Simulation summary

1. Ba2AuSi [R3m]: r²SCAN volume 39.6 Å³/atom
2. Au5Ti [Cmmm, No. 65]: HSE06 volume 17.4 Å³/atom
3. TaB [Cmcm], +1.6% biaxial strain in the (001) plane: LDA volume 11.2 Å³/atom; vs expt.: unstrained TaB (Cmcm): volume = 11.21 Å³/atom (diffraction)
4. SnGaCu [F-43m, No. 216]: r²SCAN volume 19.0 Å³/atom
5. Ca3PIBr2 [P4/mmm, No. 123]: SevenNet-0 (machine-learned potential) volume 31.2 Å³/atom
6. PbPtF6 [R-3, No. 148]: r2SCAN0 volume 16.0 Å³/atom
7. KRb2F3 [I4/mmm]: r²SCAN volume 29.1 Å³/atom
8. Na2Cs2STe [P4mm, No. 99]: PBEsol+D3(BJ) volume 31.7 Å³/atom
9. TiZrGe [P4/nmm, No. 129]: HSE06 volume 18.0 Å³/atom
10. ordered Ge0.5Si4.5C [Pmm2, No. 25], uniaxially strained by +2.4% along [100]: r²SCAN volume 16.8 Å³/atom
11. AlCaSr2 [P4mm, No. 99]: HSE06 volume 40.2 Å³/atom
12. W2B [I4/mcm]: optB88-vdW volume 12.4 Å³/atom; vs expt.: volume = 12.26 Å³/atom (diffraction)